DFT results

We ran PBE0@PBE on MgZn3O4 (P3m1) ((0001)-plane biaxial strain: +2.4%) and found that its calculated bandgap energy is 3.7 eV. Experiment gives MgZn3O4 (alloy, P63mc) a band gap of 3.83 eV (film, optical absorption).